BN (boron nitride) in No. 216, +1% (001) biaxial strain by DFT-r2SCAN → volume per atom 6.0 A^3/atom; vs expt.: unstrained BN (F-43m): volume 5.91 Å³/atom (diffraction)